First-principles data

| Crystal | Space group | Case | Functional | Volume [Å³ per atom] | lab value |
|---|---|---|---|---|---|
| FeSi2 | Cmce | - | PET-OMAD-S (machine-learned potential) | 12.2 | volume = 12.54 Å³/atom (diffraction) |
| SnSSe | I212121 | - | r2SCAN | 30.7 | - |
| ordered HgSe0.75Te0.25 | R3m | - | PBEsol | 30.3 | - |
| PtIrNi2Al4 | Amm2 | - | r2SCAN | 12.9 | - |
| MnCo2Ni | P4/mmm | - | PET-OMat-S (machine-learned potential) | 11.1 | - |
| W3N | P6322 | under an applied pressure of 12 GPa | PBEsol | 12.7 | - |
| FeCoPtNi | Pmmm | -0.5% isotropic strain within the (001) plane | PBEsol | 11.9 | - |
| Ti2CoNiSi2 | R3m | - | OFR2 | 14.4 | - |